aluminum in Fm-3m, cubic; PBE; volume 16 Å³ per atom [experimental value: volume = 16.41 Å³/atom (diffraction)]
cubic perovskite cesium cadmium fluoride, (001) in-plane biaxial strain of +1%; PET-OMat-S (machine-learned potential); volume 19 Å³ per atom
Ti2MoAl5 in P4/mmm; PET-OMAD-S (machine-learned potential) (remark: without LO-TO splitting); highest zone-center phonon frequency 342 cm⁻¹
alpha-quartz SiO2 in P3121, +1.2% biaxial strain in the (0001) plane; PBEsol; lattice constant a 5.018 Å; lattice constant c 5.445 Å; density 2.521 g/cm³; mean distance to the nearest neighbour 1.621 Å; shortest distance from Si to its first shell of neighbours 1.621 Å; longest distance from Si to its first shell of neighbours 1.624 Å [experimental value: unstrained SiO2 (quartz, P3121): a = 4.913, c = 5.405 Å (298 K), density = 2.655 g/cm³ (given as specific gravity)]